Simulation summary

defect chalcopyrite HgAl2Te4, at 2 gigapascals by PBEsol -> cell length a 5.995 Å, unit-cell edge length c 11.63 Å, ρ_calc 6.080 g/cm3, mean nearest-neighbor separation 2.635 Å [experiment: HgAl2Te4 (defect chalcopyrite (uncertain), I-4) at ambient pressure: a = 6.004, c = 12.11 Å (298 K), density 5.81 g/cm³]
ordered Mg0.2Cd0.8Te [No. 44], biaxial ε∥ = +2.4%, (010) plane by PBE -> cell length a 4.782 Å, lattice constant b 22.86 Å, unit-cell edge length c 6.747 Å, ρ_calc 5.006 g/cm3, mean nearest-neighbor separation 2.864 Å, shortest Cd–neighbor distance in the first coordination shell 2.879 Å
Fe2ReOsO8 [No. 11] by PBE+U -> cell length a 5.771 Å, lattice constant b 6.559 Å, unit-cell edge length c 7.524 Å, angle between the a and c axes of the conventional cell 112.6 deg
ordered P2Se0.5S2.5 [No. 8], at 0.5 gigapascals by PBE+D3(BJ) -> cell length a 12.56 Å, lattice constant b 3.413 Å, unit-cell edge length c 8.734 Å, ρ_calc 3.225 g/cm3, mean nearest-neighbor separation 2.237 Å, shortest Se–neighbor distance in the first coordination shell 2.425 Å
NaCuHfSe3 [No. 62], +3.6% uniaxial strain parallel to [001] by PBEsol -> cell length a 13.28 Å, lattice constant b 3.773 Å, unit-cell edge length c 10.52 Å, ρ_calc 6.327 g/cm3, mean nearest-neighbor separation 2.596 Å, shortest Se–neighbor distance in the first coordination shell 2.428 Å [experiment: NaCuHfSe3 (Pnma): a = 13.46, b = 3.828, c = 10.247 Å (diffraction, on the paper's own axes)]
ordered In1.5Ga0.5O3 [No. 146], biaxial ε∥ = -1.6%, (0001) plane by PBEsol -> cell length a 5.294 Å, unit-cell edge length c 14.42 Å, ρ_calc 7.261 g/cm3, mean nearest-neighbor separation 2.033 Å, shortest O–neighbor distance in the first coordination shell 1.958 Å, largest O–ligand distance in the first coordination shell 2.257 Å
ordered Ge0.5SiSn0.5C [No. 8], +0.5% uniaxial strain parallel to [010] by r2SCAN -> cell length a 11.43 Å, lattice constant b 3.499 Å, unit-cell edge length c 5.027 Å, ρ_calc 4.931 g/cm3, mean nearest-neighbor separation 2.022 Å, shortest Ge–neighbor distance in the first coordination shell 2.302 Å
MnFe2Pd4Ni5 [Pmm2] by PBEsol -> cell length a 3.670 Å, lattice constant b 3.690 Å, unit-cell edge length c 10.87 Å, ρ_calc 9.993 g/cm3, mean nearest-neighbor separation 2.529 Å
ordered Sr0.5Ba0.5HfO3 [No. 123] by LDA -> cell length a 4.090 Å, unit-cell edge length c 8.179 Å, ρ_calc 8.228 g/cm3, mean nearest-neighbor separation 2.206 Å, shortest Sr–neighbor distance in the first coordination shell 2.857 Å, largest Sr–ligand distance in the first coordination shell 2.892 Å
CdZn3S4 [P3m1] by PBEsol -> cell length a 3.854 Å, unit-cell edge length c 12.74 Å, ρ_calc 4.426 g/cm3, mean nearest-neighbor separation 2.339 Å, shortest Cd–neighbor distance in the first coordination shell 2.464 Å, largest Cd–ligand distance in the first coordination shell 2.501 Å
PdCo3GeSi3 [No. 146], biaxial ε∥ = +1%, (0001) plane by PBE -> cell length a 6.513 Å, unit-cell edge length c 8.023 Å, ρ_calc 7.438 g/cm3, mean nearest-neighbor separation 2.363 Å, shortest Pd–neighbor distance in the first coordination shell 2.464 Å, largest Pd–ligand distance in the first coordination shell 2.871 Å
Na2MnV3O8 [R3c] by PBE+U -> cell length a 6.039 Å, unit-cell edge length c 32.01 Å
PtPd3Ge4 [Pm] by PBEsol -> cell length a 5.719 Å, lattice constant b 3.620 Å, unit-cell edge length c 6.156 Å, ρ_calc 10.49 g/cm3, mean nearest-neighbor separation 2.484 Å, angle between the a and c axes of the conventional cell 90.02 deg
zincblende MgS by PBE -> cell length a 5.696 Å, ρ_calc 2.026 g/cm3, mean nearest-neighbor separation 2.466 Å [experiment: a = 5.62 Å (zincblende); MgS (cubic, Fm-3m): density 2.68 g/cm³ (298 K)]
MoAl5 [No. 182], +1% uniaxial strain parallel to [0001] by r2SCAN -> cell length a 4.861 Å, unit-cell edge length c 8.914 Å, ρ_calc 4.204 g/cm3, mean nearest-neighbor separation 2.753 Å, shortest Mo–neighbor distance in the first coordination shell 2.750 Å, largest Mo–ligand distance in the first coordination shell 2.806 Å [experiment: unstrained MoAl5 (P6322): a = 4.912, c = 8.86 Å (diffraction); unstrained MoAl5 (phase not stated): density 3.981 g/cm³ (X-ray)]
PbCaHf2O6 [No. 123], at 6 gigapascals by PBEsol -> cell length a 5.717 Å, unit-cell edge length c 4.041 Å, ρ_calc 8.803 g/cm3, mean nearest-neighbor separation 2.185 Å, shortest Ca–neighbor distance in the first coordination shell 2.826 Å, largest Ca–ligand distance in the first coordination shell 2.859 Å